Task: estimate the hybrid DFT (HSE06) result for K2TeS2 (Imm2).
Answer: calculated E_gap 1.7 eV

Task: estimate the an optimally tuned hybrid with spin-orbit coupling result for the sodium silver rhenium oxide NaAgRe2O8 (No. 82).
Answer: calculated E_gap 5.3 eV

Q: What does GW (G₀W₀@r2SCAN) give for the mercury tin fluoride HgSnF6 (No. 148) (start: r²SCAN)?
A: The calculated E_gap is 6.2 eV.

When SnI4 (Pa-3) is measured, the optical gap is 2.6 eV (film, UV-vis absorption).
Task: estimate the r2SCAN+rVV10 result for the tin iodide SnI4 (No. 215).
Answer: calculated E_gap 1.1 eV

Experiment gives KBiS2 (R-3m) a band gap of 1.55 eV (powder, diffuse reflectance).
Task: estimate the G0W0 with spin-orbit coupling result for the potassium bismuth sulfide KBiS2 (No. 15).
Answer: calculated E_gap 2.1 eV

Task: estimate the r2SCAN+rVV10 result for BaGe6 (Cmcm).
Answer: calculated E_gap 0.0 eV

Task: estimate the hybrid DFT (HSE06) result for CsCdScTe3 (Cmcm).
Answer: calculated E_gap 1.8 eV

Q: What does G0W0 with spin-orbit coupling give for ordered Cs0.5Rb0.25K0.25Br (No. 166)?
A: The calculated E_gap is 7.2 eV.

Task: estimate the hybrid DFT (HSE06) result for InTeI (No. 14).
Answer: calculated E_gap 2.3 eV

Task: estimate the hybrid DFT (HSE06) result for the barium zinc fluoride Ba2ZnF6 (No. 225).
Answer: calculated E_gap 7.5 eV

Q: What does r2SCAN+rVV10 give for ordered AgTe1.5S0.5 (No. 164)?
A: The calculated E_gap is 0.0 eV.

Task: estimate the DFT (r2SCAN) result for intermetallic LiAgAl2 (No. 225).
Answer: calculated E_gap 0.0 eV